- Co4GeSi3 (Pmc21): DFT (PBEsol) volume 11.6 Å³/atom
- MgCr2O4 (Cmc21), uniaxial strain ε = +1% along [001]: CHGNet 0.3.0 (machine-learned potential) volume 9.9 Å³/atom [experimental value: unstrained MgCr2O4 (Fd-3m): volume = 10.32 Å³/atom (293 K, diffraction)]
- W4S5Te3 (Cm), -1.2% (100) biaxial strain: MACE-MPA-0+D3(BJ) (machine-learned potential) volume 19.8 Å³/atom
- alpha-TiO (C2/m), -1% biaxial strain in the (001) plane: r2SCAN meta-GGA volume 10.6 Å³/atom [experimental value: unstrained TiO (C2/m): volume = 10.80 Å³/atom (diffraction)]